According to SCAN0, CsTlIn2I4 [P2/m, No. 10] (uniaxially strained by +0.5% along [010]) has a calculated bandgap of 3.45 eV.
According to r2SCAN-L, ZrNbSiC [P63mc, No. 186] has an average volume per atom of 15.0 Å³ per atom.
According to PET-OMat-S (machine-learned potential), Sc3RhZn2 [P4/mmm, No. 123] has an elastic tensor component C44 of 54.18 GPa, a Poisson's ratio (Voigt–Reuss–Hill average) of 0.301, an isotropic aggregate V_P of 5.030 km/s, a v_t (polycrystal) of 2.683 km/s and an elastic Debye temperature θ_D of 339.7 K.
According to PET-OMat-S (machine-learned potential), V3Fe [Pm-3n, No. 223] (remark: without LO-TO splitting) has a highest optical phonon frequency at Γ of 361 cm^-1.
According to GFN1-xTB (tight binding), Ti6O [P-31m, No. 162] (under biaxial strain of +2% in the (11-20) plane) has an average volume per atom of 16.1 Å³ per atom. In the lab, unstrained Ti6O (P-31m) shows a volume of 15.43 Å³/atom (diffraction).
According to PBEsol, B3N2P [C222, No. 21] (at 1.5 GPa) has an average volume per atom of 7.6 Å³ per atom.
According to WC, Nb3Ru4Mo [P4/mmm, No. 123] has a near-Fermi-level density of states (DOS, window half-width ≈ 0.2 eV) of 1.335 states/eV per atom.
According to EAM (force field), TaWMo4 [Cmmm, No. 65] has a compression modulus of 268 GPa.
At the PBEsol level, CuAuCdGeTe4 [I-4, No. 82] (lattice fixed to that of CuAuCdSiTe4) (remark: without LO-TO splitting) shows a highest optical phonon frequency at Γ of 220 cm^-1.
At the HSE06 level, Rb4H2ClBr [P2/m, No. 10] (at 6 GPa) shows a frequency of the lowest Γ-point optical mode (negative values denote imaginary frequencies) of 31.68 cm^-1.
At the PBEsol level, HgCd5Se2Te4 [P3m1, No. 156] (remark: doubtful) shows a κ_ph ∥ c at room temperature of 1.498 W m⁻¹ K⁻¹.
According to PBEsol, ScO2 [P-1] has an average volume per atom of 10.8 Å³ per atom.
At the SevenNet-l3i5 (machine-learned potential) level, Zr3P2O3 [Cmcm, No. 63] (remark: without LO-TO splitting) shows a highest optical phonon frequency at Γ of 689 cm^-1.
At the PBEsol level, NiCu [P-6m2, No. 187] (lattice fixed to that of PdCu) shows a calculated bandgap of 0.00 eV.
According to HSE06+BSE, AlN (aluminum nitride) (uniaxially strained by +0.5% along [0001]) has a n at 589 nm including e–h interaction of 2.211. Experimentally, unstrained AlN (wurtzite, P63mc) has a refractive index of 2.25 (at 400 nm).
At the r²SCAN level, chalcopyrite silver aluminium sulfide shows a calculated bandgap of 2.50 eV. Measurements on it find a band gap of 3.13 eV (chalcopyrite).
At the r²SCAN level, Au2AsPO8 [C2] (+1.2% uniaxial strain along [010]) (remark: doubtful: two programs disagree under PBEsol) shows a unit-cell parameter a of 7.838 Å, a cell parameter along the b axis of 5.856 Å, an average nearest-neighbor distance ⟨d_NN⟩ of 1.682 Å, a distance from arsenic to the closest atom in its first coordination shell of 1.695 Å and a longest As bond length in the first coordination shell of 1.701 Å.
According to r²SCAN, Cd2GeSiN4 [I-4] has a calculated bandgap of 1.70 eV.
According to r²SCAN, KP3 [I4/mcm, No. 140] (lattice fixed to that of RbP3) has a calculated smallest direct gap of 1.603 eV.
According to r²SCAN, ReB2 (rhenium diboride) [R-3m, No. 166] (under biaxial strain of -0.8% in the (10-10) plane) has a unit-cell parameter a of 2.970 Å, a c-axis lattice parameter of 20.82 Å, a ρ of 13.11 g/cm^3, an average nearest-neighbor distance ⟨d_NN⟩ of 1.905 Å, a distance from rhenium to the closest atom in its first coordination shell of 2.156 Å and a longest Re bond length in the first coordination shell of 2.470 Å. Experiment gives unstrained ReB2 (hexagonal, P63/mmc) a density of 12.68 g/cm³ (theoretical density from lattice).
At the LDA level, Ba3Sc2ZrS5O4 [P1] (remark: doubtful: it includes the strain energy of another functional's geometry) shows an E_form of -2.83 eV atom⁻¹.
At the r²SCAN level, RbAlC2O6 [R-3, No. 148] shows a ρ of 3.169 g/cm^3, an average nearest-neighbor distance ⟨d_NN⟩ of 1.505 Å, a unit-cell parameter a of 4.725 Å, a c-axis lattice parameter of 18.90 Å and a ⟨d⟩ from the Rb site to its 6 NNs of 2.859 Å.
At the PBEsol level, LiCuS [Cmcm, No. 63] shows a maximum phonon frequency at Γ (simulation cell) of 366.7 cm^-1.
According to HLE16, Sr2Sn [Fm-3m] has a conduction-band effective mass of 0.94 m_e.